GGA-PBE predicts that FePtPdNi (No. 65) has a unit-cell edge length a of 7.500 angstrom, a b of 10.82 angstrom, a c-axis length of 2.700 angstrom, a density of 12.61 g/cm^3 and an avg. NN distance rNN of 2.602 angstrom. r²SCAN predicts that KLaNb2O6 (No. 123) (remark: doubtful: it includes the strain energy of another functional's geometry) has a formation energy from the elements of -2.92 eV atom⁻¹. GGA-PBE predicts that Y2GaSn2As (No. 38) has a unit-cell edge length a of 6.168 angstrom, a b of 4.415 angstrom, a c-axis length of 10.67 angstrom, a density of 6.402 g/cm^3, an avg. NN distance rNN of 2.978 angstrom and a minimum first-shell distance around Y of 2.935 angstrom. PET-OMat-S (machine-learned potential) gives Cr4ZrVC4 (No. 12) a lowest zone-centre optic mode frequency (negative when imaginary) of 127.0 cm^-1. r²SCAN predicts that HfMoN2 (No. 58) ([010] axis strained uniaxially by +1%) has an electronic DOS in a window of about ±0.2 eV centered on the Fermi energy of 0.393 states/eV per atom. In experiments on Re (P63/mmc) at ambient pressure, the volume is 14.71 Å³/atom (diffraction). PET-MAD-S 1.6 (machine-learned potential) gives hexagonal close-packed Re (at a pressure of 2.5 GPa) a V/N of 14.6 Å³/atom. Stillinger-Weber (force field) predicts that CdZnS2 (No. 156) (lattice fixed to that of CdZnSe2) has a lowest zone-centre optic mode frequency (negative when imaginary) of 97.25 cm^-1. PET-OMat-S (machine-learned potential) predicts that InGa4AsSb4 (No. 160) (+2% biaxial (0001) strain at constant perpendicular cell length) has an energy relative to the unstrained structure of 7.654 meV atom⁻¹ and a mean in-plane normal stress in the tension-positive convention of 1.929 GPa. HSE predicts that InScAl4N6 (No. 156) has a computed energy gap of 2.80 eV. Experimentally, Sb2Te3 (tetradymite, R-3m) at ambient pressure has a density of 6.44 g/cm³. PBE+D3(BJ) predicts that β-Sb2Te3 (C2/m) (at 2 GPa) has a unit-cell edge length a of 14.94 angstrom, a b of 4.194 angstrom, a c-axis length of 9.357 angstrom, a density of 7.111 g/cm^3 and an avg. NN distance rNN of 2.893 angstrom. PBEsol+U gives PdCoOTe (R3m) (on the lattice of PdCoOSe) a magnetization M of 0.61 Bohr magnetons per atom. SevenNet-0+D3(BJ) (machine-learned potential) gives GaAlAs2 (No. 156) (under biaxial strain of +1% in the (0001) plane) an energy relative to the unstrained structure of 1.881 meV atom⁻¹ and a mean in-plane normal stress in the tension-positive convention of 1.298 GPa.